Simulation summary

compound  symmetry  case  method  remark  result  experiment
CdInF$_5$  C2/c  -  r²SCAN  -  atomic volume 15.7 Å³/atom  -
In$_4$SiS$_4$  Pa$\bar{3}$  -  r2SCAN, without spin-orbit coupling, over all directions  -  electron effective mass 0.20 m₀  -
MnFePd$_6$  P4/mmm  -  r²SCAN  -  formation energy from the elements -0.26 eV per atom  -
tetragonal WSi$_2$ (110) surface  I4/mmm  -  r²SCAN  -  surface energy 2.43 J m-2  -
Zr$_2$Ag (103) surface  I4/mmm  -  r²SCAN  -  surface energy 1.62 J m-2  -
Ca$_2$IrO$_4$  P$\bar{6}$2m  -  r²SCAN  -  formation energy from the elements -2.24 eV per atom  -
chalcopyrite ZnGeSb$_2$ (101) surface  -  -  r²SCAN  may be polar  surface energy 0.64 J m-2  -
ScFe$_3$Si$_2$  P6/mmm  -  r²SCAN  -  atomic volume 13.4 Å³/atom  -
Mn$_4$Al$_3$  C2/m  -  r²SCAN  -  γ (most stable face and termination) 1.43 J m-2; work function Φ for the most stable facet and termination 4.16 eV  -
Ba$_3$MgO (310) surface  Pm$\bar{3}$m  -  r2SCAN+rVV10  -  surface energy 0.51 J m-2  -
Na$_3$PO$_4$  Pmn2$_1$  -  r²SCAN  -  formation energy from the elements -2.37 eV per atom  Na3PO4 (P-421c): formation enthalpy -1917.4 kJ/mol (298 K)
LaZnC  C2/m  -  PBEsol  -  atomic volume 19.4 Å³/atom  -
MnFe$_3$Al$_4$  P4/mmm  -  r²SCAN  -  formation energy from the elements -0.26 eV per atom  -
AgIn$_2$AlSb$_2$Te$_2$  P$\bar{4}$m2  -  r2SCAN+rVV10  -  mass per unit volume 5.49 g/cc; signed distance to the hull of all other phases (positive above) 37 meV/atom; E$_{coh}$ 3.11 eV per atom  -
Mg$_7$Pd$_2$Ga$_2$  C2/m  -  r²SCAN  -  modulus of rigidity (G) 21 GPa; modulus of elasticity 56 GPa  -
Zr$_2$Fe$_3$Ge  P6$_3$/mmc  -  PBEsol  -  mass per unit volume 8.22 g/cc; signed distance to the hull of all other phases (positive above) -14 meV/atom; density of states at the Fermi level 0.54 per eV per atom  -
PbCu2O2  C2/c  -  HSE06  -  computed minimum direct band gap 1.72 eV; computed E$_g$^SOC 1.47 eV  band gap 1.7 eV (powder, optical measurement)
SrAg$_2$Au$_4$ (101) surface  I4/mmm  -  r²SCAN  -  electron work function 3.04 eV  -
Ba$_3$ZnO$_4$  Pnma  -  r2SCAN+U, at the ground state's structure  -  estimated depth of the Ce³⁺ 5d level below the conduction band edge 0.58 eV  -
La$_2$O$_2$Te  I4/mmm  -  G₀W₀@r2SCAN (with r2SCAN's spin-orbit coupling added)  -  computed G0W0+SOC direct band gap 3.66 eV; computed energy difference between the lowest direct and fundamental quasiparticle gaps (G₀W₀ including spin–orbit coupling) 0.49 eV  -
In2AlSb3  I-4m2  -  r²SCAN  -  compression modulus 48 GPa  -
Ti$_2$SnO$_6$  Pbcn  nonmagnetic calculation  r²SCAN  -  mass per unit volume 5.33 g/cc; E$_{coh}$ 6.12 eV per atom  -
YGa  R$\bar{3}$m  -  r2SCAN+rVV10  -  compression modulus 51 GPa  -
Pd$_2$In$_2$Ga (01$\bar{1}$1) surface  P$\bar{3}$m1  -  r²SCAN  -  r2SCAN energy change on adsorption of H$_2$S without dissociation -0.34 eV  -